## intermetallic La2Mg4IrAu in #38
DFT (r2SCAN) results
bulk modulus B0: 61 GPa

## Ba2Pd3 in Cmce
DFT (r2SCAN) results
bulk modulus B0: 57 GPa

## EuIrAl4Si2 (europium iridium aluminum silicide) in #123
DFT (r2SCAN) results
bulk modulus B0: 103 GPa

## intermetallic V2Rh9Pd in #123
DFT (r2SCAN) results
bulk modulus B0: 267 GPa

## ScRhO3 (scandium rhodium oxide) in #14
DFT (r2SCAN) results
bulk modulus B0: 215 GPa

## Ag2YAsSe4 in #10
DFT (r2SCAN) results
bulk modulus B0: 66 GPa

## Ru2AuZn9 in P4/mmm
DFT (r2SCAN) results
bulk modulus B0: 139 GPa

## Zn3B7O13F in R3c
DFT (r2SCAN) results
bulk modulus B0: 152 GPa

## intermetallic Mg4Pd2Sn3 in #12
DFT (r2SCAN) results
bulk modulus B0: 69 GPa

## La2Pd5Ge2 (lanthanum palladium germanide) in #123
DFT (r2SCAN) results
bulk modulus B0: 112 GPa

## ScSbO4 in #14
DFT (r2SCAN) results
bulk modulus B0: 195 GPa

## Sr3Ru(CN)3 in P63/m
DFT (r2SCAN) results
bulk modulus B0: 62 GPa

## intermetallic Mg2Co3Ga in #194
DFT (r2SCAN) results
bulk modulus B0: 117 GPa

## Ti3Nb4Mo2 in C2/m
DFT (r2SCAN) results
bulk modulus B0: 163 GPa

## intermetallic CrCo2Rh in #119
DFT (r2SCAN) results
bulk modulus B0: 175 GPa

## CrTaO4 in Cmmm
r2SCAN+U results
bulk modulus B0: 237 GPa
lab value: CrTaO4 (alloy, P42/mnm): bulk modulus = 181 GPa

## ordered YIn0.75Ga0.25 in #123
DFT (r2SCAN) results
bulk modulus B0: 63 GPa

## Sr2Ni3IrAs4 (strontium nickel iridium arsenide) in #115
DFT (r2SCAN) results
bulk modulus B0: 105 GPa

## YCrO4 in I41/a
r2SCAN+U results
bulk modulus B0: 156 GPa
lab value: bulk modulus = 151 GPa (powder, XRD in diamond-anvil cell)

## RhV2S4 (rhodium vanadium sulfide) in #12
DFT (r2SCAN) results
bulk modulus B0: 95 GPa

## Y2Sc4Te9 in P-3c1
r2SCAN+rVV10 results
bulk modulus B0: 52 GPa

## intermetallic BaAg2Au in #160
DFT (r2SCAN) results
bulk modulus B0: 48 GPa

## TiNb2Si6 in C222
DFT (r2SCAN) results
bulk modulus B0: 173 GPa

## Rh3Te2 in Cmcm
DFT (r2SCAN) results
bulk modulus B0: 162 GPa

## Ti3TaC4 in Pm-3m
DFT (r2SCAN) results
bulk modulus B0: 286 GPa

## intermetallic NiRhIr in #12
DFT (r2SCAN) results
bulk modulus B0: 266 GPa

## intermetallic RuIr5Ga6 in #71
DFT (r2SCAN) results
bulk modulus B0: 245 GPa

## BaMg2Ag2Ga2 in R-3m
DFT (r2SCAN) results
bulk modulus B0: 49 GPa

## intermetallic Sr3Ca2Cu in #71
DFT (r2SCAN) results
bulk modulus B0: 16 GPa

## FePt9Al2 in P4/mmm
DFT (r2SCAN) results
bulk modulus B0: 249 GPa

## intermetallic BaPt5 in #191
DFT (r2SCAN) results
bulk modulus B0: 165 GPa

## intermetallic Y5Rh2Ag in #140
DFT (r2SCAN) results
bulk modulus B0: 65 GPa